Calculated properties

r²SCAN run on lanthanum(III) molybdate (La2Mo3O12) (C2/c, #15) finished: theoretical bandgap = 4.0 eV [observed: band gap = 3.6 eV (crystalline La2Mo3O12 with isolated MoO4 tetrahedra, powder, diffuse reflectance)]
r2SCAN+rVV10 run on Bi3 Cs1 Hf12 In3 (C2/m, #12) finished: mean specific surface energy of the Wulff polyhedron = 0.41 J/m², area fraction of the dominant facet family in the Wulff shape = 81 %, ECS flatness = 7.96, elongation of the equilibrium crystal shape = 1.02, sphericity of the equilibrium crystal shape = 0.48
r²SCAN run on Ag3SbS3 (P21/c) finished: incompressibility = 29 GPa
r2SCAN+D4 run on Hf3 Lu8 Se18 (C2, #5) finished: heat of formation = -1.9 eV per atom
r²SCAN run on Ag3 Cr1 F6 (R-3, #148) (remark: the magnetic order is undecided) finished: energy by which FM order is favored over the best competing order = 0.0 meV per magnetic atom
r2SCAN+rVV10 run on Bi1 Li1 Na1 Sb1 Se4 (P2/m, #10) finished: mass density = 5.67 g/cc, formation energy with respect to competing phases = 23 meV/atom, atomisation energy per atom = 3.13 eV per atom
r²SCAN run on Ga1 O3 Sc1 (C2/m, #12) finished: static dielectric constant ε0 = 12
r²SCAN run on Ga2SnO4 (Ama2) finished: mass density = 5.13 g/cc, formation energy with respect to competing phases = 69 meV/atom, atomisation energy per atom = 4.72 eV per atom
r²SCAN run on N10 Pb6 Zr15 (P-3m1, #164) finished: volume = 17 Å3/atom
r²SCAN run on MnPd3Zn2 (P2/m) finished: heat of formation = -0.6 eV per atom
r²SCAN run on C1 Hf1 N2 O2 Sr2 Y2 (I4/mmm, #139) finished: volume = 15 Å3/atom
r2SCAN+rVV10 run on As1 B3 O6 (P212121, #19) finished: Debye-averaged speed of sound = 2.62 km s⁻¹, max. P-wave velocity VP over all directions = 4.90 km s⁻¹, slowest speed of sound in any crystal direction = 1.85 km s⁻¹, longitudinal acoustic impedance of the polycrystalline aggregate = 10.0 MRayl, minimum lattice thermal conductivity at 300 K (Cahill model) = 0.83 W/m·K
r²SCAN run on Ag1 Cu4 Dy1 (F-43m, #216) finished: mass density = 9.87 g/cc, formation energy with respect to competing phases = -43 meV/atom, N(EF) = 0.55 per eV per atom
r2SCAN+rVV10 run on Ga4 In1 Li1 Rh4 (P4/m, #83), (100) surface finished: surface formation energy = 1.5 J/m²
HSEsol run on Cd7 Ge1 Mg14 Se34 Zn14 (Cm, #8) finished: volume = 25 Å3/atom
r2SCAN+rVV10 run on AgIn3Sb2Te2 (P-4m2) finished: heat of formation = -0.3 eV per atom
r²SCAN run on Ti6Pt7Ge3As4 (R3) finished: volume = 18 Å3/atom
r²SCAN run on Fe3 Mn2 (C2/c, #15), (20-1) surface finished: WF = 4.5 eV
r²SCAN run on Cl4 Li2 Mg1 (Fd-3m, #227) finished: volume = 20 Å3/atom
PBEsol run on C4 Sr1 Ta4 (I4/m, #87), (120) surface finished: surface formation energy = 2.3 J/m²
r2SCAN+rVV10 run on Se2 Tl1 (I-42d, #122) finished: volume = 30 Å3/atom
r²SCAN run on Ac2O3 (Pbcn) finished: magnetization M = 0.0 Bohr magnetons per atom
r²SCAN run on P4 Ta3 V1 (Pmm2, #25), (212) surface finished: surface formation energy = 2.3 J/m²
r²SCAN run on Li2PdGeO4 (Pnnm) finished: theoretical bandgap = 0.0 eV
r²SCAN run on Ba4 Mo3 O10 (I4/mmm, #139) finished: volume = 14 Å3/atom
r2SCANh run on Ge6 In14 Ni1 S28 (P-1, #2) finished: mass density = 4.50 g/cc, formation energy with respect to competing phases = 88 meV/atom
r2SCAN+rVV10 run on Li4Sr3Mg2Sb2S4 (P-3m1) finished: theoretical bandgap = 1.6 eV
r²SCAN run on Pd2 Ra3 (P63/mmc, #194) finished: shear modulus = 7 GPa, tensile modulus = 17 GPa
r²SCAN run on C4 Sc3 Ti3 (Cm, #8) finished: magnetization M = 0.0 Bohr magnetons per atom
r2SCAN+rVV10 run on Mg3 O12 Sr3 Te2 (Ia-3d, #230) finished: volume = 13 Å3/atom
r2SCAN+rVV10 run on Na1 Sc2 Te4 (R-3m, #166) finished: magnetization M = 0.0 Bohr magnetons per atom
r²SCAN run on MgZn2F6 (P42/mnm) finished: heat of formation = -3.0 eV per atom